DFT results

1. Li2RaGeSe4 (No. 121): PET-MAD-S 1.6 (machine-learned potential) (remark: without LO-TO splitting) top zone-centre optical mode 271 cm^-1
2. CsRbHCl (No. 160), (0001) in-plane biaxial strain of +1.6%: DFT-LDA (remark: without LO-TO splitting) top zone-centre optical mode 573 cm^-1
3. MgZr2C (P63/mmc): GGA-PBEsol (remark: without LO-TO splitting) top zone-centre optical mode 584 cm^-1
4. ScZr3Ge2 (No. 115): MACE-MPA-0 (machine-learned potential) (remark: without LO-TO splitting) top zone-centre optical mode 257 cm^-1
5. NiAgSn8 (No. 21): MACE-MPA-0 (machine-learned potential) (remark: without LO-TO splitting) top zone-centre optical mode 160 cm^-1
6. InGaAlP3 (No. 156): GGA-PBEsol (remark: without LO-TO splitting) top zone-centre optical mode 436 cm^-1
7. PtPdIn (No. 12), shear strain of +3.6% between the [010] and [001] directions: r²SCAN (remark: without LO-TO splitting) top zone-centre optical mode 187 cm^-1
8. Lu3ScSe3O4 (No. 38): r²SCAN (remark: without LO-TO splitting) top zone-centre optical mode 546 cm^-1
9. ordered K1.5Rb0.5GeAs2 (No. 8), +1% uniaxial strain parallel to [100]: r²SCAN (remark: without LO-TO splitting) top zone-centre optical mode 271 cm^-1
10. Ca2GeO4 (Pbam), on the lattice of Ca2SnO4: r²SCAN (remark: without LO-TO splitting) top zone-centre optical mode 635 cm^-1
11. ZrS2 (No. 166), at a pressure of 0.5 GPa: rev-vdW-DF2 (remark: without LO-TO splitting) top zone-centre optical mode 317 cm^-1; vs expt.: ZrS2 (1T trigonal (phase I), P-3m1) at ambient pressure: highest zone-centre phonon = 332.7 cm⁻¹ (powder, Raman scattering)
12. Au2Cu (No. 71), keeping the Au2Ag lattice: r²SCAN (remark: without LO-TO splitting) top zone-centre optical mode 109 cm^-1
13. SrAuBi (No. 194): r²SCAN (remark: doubtful: differences from other cells or methods may come from unequal k-meshes, smearings or other settings; without LO-TO splitting) top zone-centre optical mode 123 cm^-1
14. SrSnF6 (Fm-3m): SevenNet-0 (machine-learned potential) (remark: without LO-TO splitting) top zone-centre optical mode 585 cm^-1
15. SrRuSi3 (I4mm): PET-OMat-S (machine-learned potential) (remark: without LO-TO splitting) top zone-centre optical mode 353 cm^-1
16. KCd2InSe4 (No. 121), (001) in-plane biaxial strain of +1%: GGA-PBEsol (remark: doubtful: it relaxed to a cell whose proportions differ from the given one's by over 8%; without LO-TO splitting) top zone-centre optical mode 213 cm^-1
17. 2H-VS2 (No. 194): r²SCAN+D3(BJ) (remark: without LO-TO splitting) top zone-centre optical mode 445 cm^-1; vs expt.: VS2 (P-3m1): highest zone-centre phonon = 390 cm⁻¹ (powder, 5 K, far-infrared absorption in a CsI pellet)
18. CuAgB2S2Se2 (No. 5), (010) in-plane biaxial strain of -1.6%: GGA-PBEsol (remark: without LO-TO splitting) top zone-centre optical mode 643 cm^-1
19. Hf2PdSi2 (No. 71): HSE (remark: without LO-TO splitting) top zone-centre optical mode 458 cm^-1
20. RbAgBr2 (P4/nmm): PBEsol+D3(BJ) (remark: without LO-TO splitting) top zone-centre optical mode 188 cm^-1
21. ordered Mg0.5Cd0.5S0.5Se0.5 (No. 156), at a pressure of 4 GPa: GGA-PBEsol (remark: without LO-TO splitting) top zone-centre optical mode 355 cm^-1
22. Sr2PbO4 (No. 139): r²SCAN (remark: without LO-TO splitting) top zone-centre optical mode 641 cm^-1
23. Ba2Pt3Ga (No. 25): GGA-PBEsol (remark: without LO-TO splitting) top zone-centre optical mode 218 cm^-1
24. LaGaAsF (No. 129): PET-MAD-S 1.6 (machine-learned potential) (remark: without LO-TO splitting) top zone-centre optical mode 269 cm^-1